Simulation summary

When Ba2CsBr5 in I4/mcm is calculated with PBE, the cell volume per atom is 41 Å3/atom. When Ba2CsBr5 (P21/c) is measured, the volume is 37.36 Å³/atom (diffraction). When 1T-tin diselenide (+2% biaxial strain in the (0001) plane) is calculated with PBE+D3(BJ), the lowest ω_opt(Γ) (< 0 if imaginary) is 127.6 cm^-1.